DFT results

At the SOGGA11 level, Rb2AuCuS2 (C2/m) shows a lowest optical phonon at the zone centre (negative if imaginary) of 28.63 cm⁻¹.
According to PBEsol, ZrWNb₂N₄ (P3m1) has a formation energy of -1.15 eV per atom.
According to optB86b-vdW, ZnTiO3 (Cmc21) has a formation energy of -2.54 eV per atom. Experimentally, ZnTiO3 (R-3) has a formation enthalpy of -309.1 kcal/mol (298 K).
At the WC level, Ca₂TeCl₂ (P3̄m1) (remark: doubtful) shows a hole mass (harmonic mean over directions) of 0.588 m_e.
At the PBEsol level, CoCu₈ (I4/mmm) shows a magnetic moment of 0.12 μB per atom.
At the LDA level, NaBrCl₂ (P6₃/mmc) shows a calculated smallest direct gap of 1.484 eV.
According to r2SCAN+rVV10, CaTi₂S₅ (C2) (remark: doubtful: it includes the strain energy of another functional's geometry) has a formation energy of -1.65 eV per atom.
According to HSE06+D3, GaSeBr (P2₁/m) (remark: without LO-TO splitting) has a highest zone-center phonon of 333 cm⁻¹.
According to PBEsol, orthorhombic YInO₃ (+1.6% biaxial strain in the (010) plane) has a volume of 12.9 Å³ per atom. When unstrained YInO3 (P63cm) is measured, the volume is 13.86 Å³/atom (diffraction).
According to PBEsol, Ca₃AlGa₂Si₂NbO₁₄ (C2) (-0.5% uniaxial strain along [100]) has a static dielectric constant of 27.2.
At the r2SCAN+SOC level, Rh₇Ga (Fm3̄m) shows a volume of 13.7 Å³ per atom.
According to HSE06+BSE, Li3As (Fm-3m) has a refractive index at 589 nm with excitons of 3.417. As measured, Li3As (P63/mmc) has a refractive index of 2.28 (at 589 nm, only one index listed).
At the r²SCAN level, MgCd₄S₂Se₃ (Imm2) (+3% biaxial strain in the (001) plane, other dimensions held) (remark: without LO-TO splitting) shows a highest zone-center phonon of 303 cm⁻¹.
According to PBEsol, Ca₃AlN₃ (P4/mmm) (+1% uniaxial strain along [001]) has a lowest optical phonon at the zone centre (negative if imaginary) of 117.1 cm⁻¹.
According to PBEsol, CdZnSnSe₄ (I4̄) (+2% biaxial strain in the (001) plane) has an energy relative to the unstrained cell of 2.757 meV/atom and a mean in-plane stress, positive in tension of 0.811 GPa.
According to r²SCAN, zinc-blende GaN (+1.5% shear strain between [110] and [001]) has an energy relative to the unstrained cell of 1.289 meV/atom and a shear stress of 2.422 GPa.